With SevenNet-l3i5 (machine-learned potential), we obtain for Co1 Ge1 Ta1 (space group P6_3mc) a lowest zone-center optical phonon frequency (negative if imaginary) of 90.10 cm^-1.
Calculations on Cr1 Ni2 (space group Cmcm) (lattice fixed to that of WNi2) with r2SCAN+rVV10 yield an average DOS within approximately ±0.2 eV of the Fermi level of 0.892 states/eV per atom.
With HSE06, we obtain for O1 Sc2 (space group P6_3mc) a volume per atom of 15.5 Å³ per atom.
With HSE06, we obtain for Cd1 Mg2 O3 (space group P3m1) (remark: without LO-TO splitting) a highest phonon wavenumber at q = 0 (without LO–TO splitting) of 627 cm^-1.
Calculations on iron(II) telluride (space group P6_3/mmc) with optB86b-vdW yield a total magnetic moment per atom of 0.80 μB/atom.
With HSE06, we obtain for Rb2TeI6 (space group Fm-3m) a calculated lowest direct band-gap energy E_dir of 2.276 eV.
Calculations on NaMnSe2 (space group I-4m2) with SCAN yield a total magnetic moment per atom of 1.00 μB/atom.
With r²SCAN, we obtain for ordered Mg0.125Cd0.875S0.125Se0.875 (space group P3m1) ((0001)-plane biaxial strain: -1.5%) (remark: without LO-TO splitting) a highest phonon wavenumber at q = 0 (without LO–TO splitting) of 312 cm^-1.
With revTPSS, we obtain for Ge1 Sc2 Te1 (space group R3m) a volume per atom of 22.8 Å³ per atom.
Calculations on ordered Hf0.5Ti0.5SiO4 (space group I-4m2) with r²SCAN yield a lowest zone-center optical phonon frequency (negative if imaginary) of 139.7 cm^-1, an orientation-averaged phonon thermal conductivity at 300 K of 9.889 W m-1 K-1, a lattice thermal conductivity κ⊥ (normal to c) at 300 K of 10.11 W m-1 K-1, a phonon thermal conductivity along the c-axis at 300 K of 9.450 W m-1 K-1 and an orientation-averaged phonon thermal conductivity at 300 K for isotopically pure material of 9.940 W m-1 K-1.
With SCAN, we obtain for I6 La1 Rb3 (space group C2/m) a calculated lowest direct band-gap energy E_dir of 3.834 eV.
Calculations on ordered VSe1.5Te0.5 (space group P-6m2) with rVV10 yield an E_form of -0.52 eV atom⁻¹.
Calculations on SrCa4Mg (space group P4/mmm) with GAM yield an average DOS within approximately ±0.2 eV of the Fermi level of 1.119 states/eV per atom.
With r²SCAN, we obtain for ordered Hf0.25Ti0.75O2 (space group P2/m) a volume per atom of 10.9 Å³ per atom.
Calculations on Bi1 Cs1 Li4 Rb1 Sb1 (space group Pmm2) (at 8 gigapascals) with GW (G0W0 from HSE06) yield a calculated lowest direct band-gap energy E_dir of 2.126 eV.
With r²SCAN, we obtain for In4Al2PSb5 (space group P3m1) (+3% biaxial strain in the (0001) plane, other dimensions held) (remark: without LO-TO splitting) a highest phonon wavenumber at q = 0 (without LO–TO splitting) of 324 cm^-1.
With r²SCAN, we obtain for At2 Cl2 Cs2 Pb1 (space group I4/mmm) a calculated lowest direct band-gap energy E_dir of 2.698 eV.
Calculations on Fe1 Mn1 Si8 (space group Cmmm) with PBEsol+DMFT yield a largest persistent d-electron local moment in the paramagnet of 0.647 Bohr magnetons, a largest equal-time local magnetic moment of any d shell of 1.848 Bohr magnetons and a quasiparticle mass renormalisation of 1.484.
With r²SCAN, we obtain for Cd1 Mg1 O3 Zn1 (space group P-3m1) (ε = -3% along [0001], all other strain components zero) a lowest zone-center optical phonon frequency (negative if imaginary) of 67.30 cm^-1, a mean electronic dielectric constant ε∞ of 4.364 and a long-wavelength index of refraction (isotropic average) of 2.089.
Calculations on Hf3 Pt1 Rh2 (space group P4/mmm) with HSE06 yield a calculated Eg of 0.00 eV.
Calculations on rhombohedral potassium niobate (space group R3m) ((0001)-plane biaxial strain: -1%) with GGA-PBEsol yield a strain energy of 2.381 meV atom⁻¹ and an average in-plane stress (tensile positive) of -3.015 GPa.
With HSE06, we obtain for luzonite-type In0.75Ga0.25As (space group P-43m) a calculated lowest direct band-gap energy E_dir of 0.501 eV. Measurements on In0.75Ga0.25As (alloy, F-43m) find a band gap of 0.57 eV (12 K, band-to-band photoluminescence peak).
With GGA-PBEsol, we obtain for Al2 Fe3 Ga1 (space group P4/mmm) a stiffness matrix element C13 of 153.0 GPa, a stiffness matrix element C33 of 272.2 GPa, a stiffness matrix element C44 of 149.8 GPa, a maximum spin magnetic moment on a single atom of 0.789 Bohr magnetons, a Poisson's ratio (Voigt–Reuss–Hill average) of 0.272 and a polycrystalline P-wave velocity of 6.884 km/s.
With MACE-MPA-0 (machine-learned potential), we obtain for Ca1 Co2 Sb1 Si1 (space group I4mm) ((001)-plane biaxial strain: +1.2%) (remark: without LO-TO splitting) a highest phonon wavenumber at q = 0 (without LO–TO splitting) of 324 cm^-1.